Calculated properties

orthorhombic BaCl2 (Pnma) by r2SCAN meta-GGA -> average volume per atom 30 Å³/atom [lab value: volume = 29.24 Å³/atom (diffraction)]
ZnCoSi<sub>2</sub>O<sub>6</sub> (C2/c, monoclinic) by r2SCAN+U -> average volume per atom 11 Å³/atom
FeSb<sub>2</sub>O<sub>6</sub> (P4<sub>2</sub>/mnm, tetragonal) by r2SCAN meta-GGA -> average volume per atom 11 Å³/atom
Zr3Cu3C (Fd-3m) by r2SCAN meta-GGA -> average volume per atom 15 Å³/atom
Zn<sub>2</sub>SeS (P-4m2, tetragonal) by HSE06 hybrid DFT -> average volume per atom 22 Å³/atom
chalcopyrite CdGeP<sub>2</sub> by r2SCAN meta-GGA -> average volume per atom 22 Å³/atom [lab value: volume = 22.15 Å³/atom (diffraction)]
CaCu2O4 (I41/a) by r2SCAN+rVV10 -> average volume per atom 11 Å³/atom
PdAuO<sub>2</sub> (palladium gold oxide) (C2/m, monoclinic) by r2SCAN+rVV10 -> average volume per atom 14 Å³/atom